{"formula": "B2 AlIr", "case": "+2.25% biaxial strain in the (110) plane, other dimensions held", "xc": "HSE", "remark": "without LO-TO splitting", "ω_max(Γ) [1/cm]": 279}
{"formula": "Mo₅V₃", "sg": "P4/mmm, #123", "case": "at 16 GPa", "xc": "HSE", "remark": "without LO-TO splitting", "ω_max(Γ) [1/cm]": 350}
{"formula": "Ag₃As₁₁", "sg": "Cm, #8", "case": "+2% biaxial strain in the (001) plane, other dimensions held", "xc": "r²SCAN", "remark": "without LO-TO splitting", "ω_max(Γ) [1/cm]": 263}
{"formula": "InAg₂Ca", "sg": "P4/mmm, #123", "xc": "HSE", "remark": "without LO-TO splitting", "ω_max(Γ) [1/cm]": 189}
{"formula": "HfZrTiS6", "sg": "Cm", "case": "-1.2% uniaxial strain along [010]", "xc": "r2SCAN+D3(BJ)", "remark": "without LO-TO splitting", "ω_max(Γ) [1/cm]": 357}
{"formula": "Rb4Li2BiSb", "sg": "Amm2", "xc": "PET-OMat-S (machine-learned potential)", "remark": "without LO-TO splitting", "ω_max(Γ) [1/cm]": 409}
{"formula": "SnO (tin(II) oxide)", "sg": "Pmn2₁, #31", "case": "+2% biaxial strain in the (001) plane, other dimensions held", "xc": "r2SCAN+rVV10", "remark": "without LO-TO splitting", "ω_max(Γ) [1/cm]": 530}
{"formula": "SrLaAg2Ga2", "sg": "P-3m1", "case": "-1.2% uniaxial strain along [11-20]", "xc": "PET-OMAD-S (machine-learned potential)", "remark": "doubtful: it relaxed to a cell whose proportions differ from the given one's by over 8%; without LO-TO splitting", "ω_max(Γ) [1/cm]": 166}
{"formula": "IrCaCsH₆", "sg": "F-43m, #216", "xc": "GGA-PBEsol", "remark": "without LO-TO splitting", "ω_max(Γ) [1/cm]": 1992}
{"formula": "Rh2AuZn3", "sg": "Cmmm", "xc": "SevenNet-l3i5 (machine-learned potential)", "remark": "without LO-TO splitting", "ω_max(Γ) [1/cm]": 195}
{"formula": "AlB₃P₃As", "sg": "Pm, #6", "xc": "r²SCAN", "remark": "without LO-TO splitting", "ω_max(Γ) [1/cm]": 764}
{"formula": "AlB2-type CaSi2", "sg": "P6/mmm", "case": "at 5 GPa", "xc": "HISS", "remark": "without LO-TO splitting", "ω_max(Γ) [1/cm]": 506, "lab value": "CaSi2 (layered Zintl phase, R-3m) at ambient pressure: highest zone-centre phonon = 415 cm⁻¹ (powder, Raman spectroscopy)"}